Within r2SCAN meta-GGA, terbium rhodium boride (TbRh3B2) (P6/mmm) (spin polarisation off) is found to have a modulus of elasticity in shear of 114 GPa and an E of 292 GPa.
Within r²SCAN+rVV10, zinc blende indium(III) arsenide (F-43m) is found to have a calculated direct band gap of 0.11 eV. As measured, InAs (F-43m) has a band gap of 0.36 eV.
Within r2SCAN meta-GGA, Y2NpS3 (I4/mmm) is found to have a compression modulus of 95 GPa.
FeCo3 (P-6m2) was studied in r2SCAN meta-GGA, where its density equals 8.77 g/cm^3, its energy above the lowest-energy combination of other phases equals 181 meV atom⁻¹, its E_coh equals 4.64 eV per atom and its density of states at the Fermi level equals 0.84 per eV per atom.
barium strontium zinc phosphide (Ba2SrZn2P4) (C2/m) was studied in LAK, where its density equals 4.44 g/cm^3 and its energy above the lowest-energy combination of other phases equals 12 meV atom⁻¹.
Within derived from the RPA on formation and cohesion (on r²SCAN's orbitals), copper gallium tin sulfide (CuGaSnS4) (Imma) is found to have a RPA formation energy per S atom of -1.08 eV.
Ti4GeSi7 (I212121) was studied in r2SCAN meta-GGA, where its density equals 4.49 g/cm^3, its energy above the lowest-energy combination of other phases equals 45 meV atom⁻¹, its E_coh equals 5.11 eV per atom and its density of states at the Fermi level equals 0.36 per eV per atom.
Within r²SCAN+U, magnesium zinc iron oxide (MgZnFe4O8) (R3m) is found to have a maximum local moment m_max of 3.96 μB, a Js of 0.78 T and a magnetic energy difference ΔE = E_other − EFM (lowest-energy other order) of -132 meV per magnetic atom. In the lab, Mg0.5Zn0.5Fe2O4 (alloy, Fd-3m) shows a saturation magnetisation of 0.35 T (ceramic).
Within the filling of voids (a learned potential's choice of filling), YVO3 (Pnma) is found to have a number of Li atoms inserted per formula unit of 1.
Within r2SCAN meta-GGA, barium gadolinium zinc germanide (BaGdZn2Ge2) (P63/mmc) is found to have a density of 6.59 g/cm^3, an energy above the lowest-energy combination of other phases of 8 meV atom⁻¹, an E_coh of 3.45 eV per atom and a density of states at the Fermi level of 0.24 per eV per atom.
AuSb (Fm-3m) was studied in r2SCAN meta-GGA, where its density equals 11.43 g/cm^3, its energy above the lowest-energy combination of other phases equals 27 meV atom⁻¹, its E_coh equals 3.00 eV per atom and its density of states at the Fermi level equals 0.47 per eV per atom.
Within r²SCAN+rVV10, magnesium indium aluminum telluride (MgInAlTe4) (I-4) is found to have a mean atomic volume of 33.5 Å3/atom.